Calculated properties

LAK run on MgZn₂S₃ in #36, (100) surface, 17.4-Å-thick slab (remark: doubtful: it includes the strain energy of another functional's geometry) finished: specific surface energy = 0.5 J m-2
hybrid DFT (HSE06) run on Cu3V2O8 in P21/c, F substituting for O (site 1 of 4), 1 in 16 (remark: not the ground state; doubtful) finished: calculated largest eigenvalue gap in the neighborhood of the Fermi level = 1.280 eV; vs experiment: Cu3V2O8 (phase not stated): band gap 2.0 eV (n-type, approximate)
MACE-MPA-0 (machine-learned potential) run on RuNi6Cu in P4/mmm, neutral Cu-on-Ru antisite, 32-atom cell, from the pure elements finished: energy of formation = -0.3 eV
hybrid DFT (HSE06) run on HfNbV₂C₄ in #160, boron on the carbon site (site 8 of 8), x_B = 12.5% finished: N(E) within ~0.4 eV of EF = 0.297 states/eV per atom
r2SCAN+SOC run on Ca₂Rh₄InSb₃ in #115, neutral rhodium vacancy (site 2 of 3), 30-atom simulation cell, with respect to the elemental phases (remark: doubtful: it includes the strain energy of another functional's geometry) finished: energy of formation = 1.1 eV
hybrid DFT (HSE06) run on TiSi2C3 in Imm2, (010) surface, 9.6 Å film finished: calculated energy band gap = 1.0 eV
hybrid DFT (HSE06) run on MnPd₁₄Au in #123, cadmium on the palladium site (site 3 of 5), 1 in every 28 substituted finished: N(E) within ~0.4 eV of EF = 0.539 states/eV per atom, near-EF spin polarization = -56.47 %, maximum local spin moment = 4.495 μ_B
DFT (r2SCAN) run on HfMoPt4Si6 in Pm, neutral O interstitial, 24-atom cell finished: N(E) within ~0.4 eV of EF = 0.217 states/eV per atom
DFT (r2SCAN) run on CuGa₂AsSe₂ in #119, tin on the arsenic site, 1 in every 9 substituted finished: a-axis lattice constant = 3.981 Å, ⟨d⟩ from the doped site to its 4 NNs = 2.521 Å, per-atom volume change ΔV/V0 = 1.161 %
HSEsol run on Sn₂PtSe₆ in #162, freestanding sheet, 4-layer-thick film finished: calculated energy band gap = 1.7 eV
DFT (r2SCAN) run on Co in Fm-3m finished: N(E) within ~0.4 eV of EF = 0.742 states/eV per atom, near-EF spin polarization = -66.08 %, maximum local spin moment = 1.874 μ_B; vs experiment: Co (cubic close-packed (fcc), nanocrystalline, Fm-3m): ordered moment 1.8 μB (film, 21.6 nm, for Co, 300 K, SQUID magnetometry)
SevenNet-0 (machine-learned potential) run on Pd₁₃In₃ in #38, zinc on the indium site (next to 1 In and 11 Pd), 1 in every 6 substituted finished: energy of substitution = 0.3 eV
AM05 run on Zr₂Ti₄MoN₇ in #12, (001) surface, 13.5-Å-thick slab finished: N(E) within ~0.2 eV of EF = 0.510 states/eV per atom
r2SCAN+rVV10 run on K2MgH4 in I4/mmm, (001) surface, 13.4 Å film finished: ionization energy = 3.8 eV
GW (G₀W₀@r2SCAN) run on Rb₂InBiI₆ in #225 finished: calculated energy band gap = 1.1 eV
MACE-MPA-0 (machine-learned potential) run on Ta₄Ga₂C in #55 finished: ΔEf = -0.4 eV per atom
hybrid DFT (HSE06) run on Cu₄Hg₂Si₂S₄TeSe₃ in #1 finished: average distance from Te to its 4 nearest neighbors = 2.597 Å
vdW-DF3-opt2 run on Ga₄N₂PAs in #6, zinc on the gallium site (site 1 of 4), 1 in every 16 substituted (remark: doubtful: it includes the strain energy of another functional's geometry) finished: energy of substitution = 0.3 eV
HSEsol run on Ni₇Cu₃ in #12, (100) surface, 12.3-Å-thick slab finished: calculated energy band gap = 0.0 eV
AM05 run on Pb₇S₄Se₃ in #12, neutral selenium-on-lead antisite (site 4 of 4), calculated in a cell of 42 atoms finished: calculated largest eigenvalue gap in the neighborhood of the Fermi level = 0.449 eV, calculated E_LUMO − E_HOMO = 0.449 eV
hybrid DFT (HSE06) run on L21 TiPd₂Al, (110) surface, 19.7-Å-thick slab finished: calculated energy band gap = 0.0 eV
DFT (PBEsol) run on Au8Al in C2/m finished: ΔEf = -0.1 eV per atom
hybrid DFT (HSE06) run on SrCuCrAs₂ in #119, (100) surface, 4.0-Å-thick slab finished: ionization energy = 4.6 eV
DFT (r2SCAN) run on CaRuCoSi₂ in #119, (100) surface, 6.0-Å-thick slab finished: average distance from each atom to its closest neighbor = 2.440 Å, film thickness measured between the outermost atomic centers = 4.188 Å, minimum nearest-neighbour distance = 2.241 Å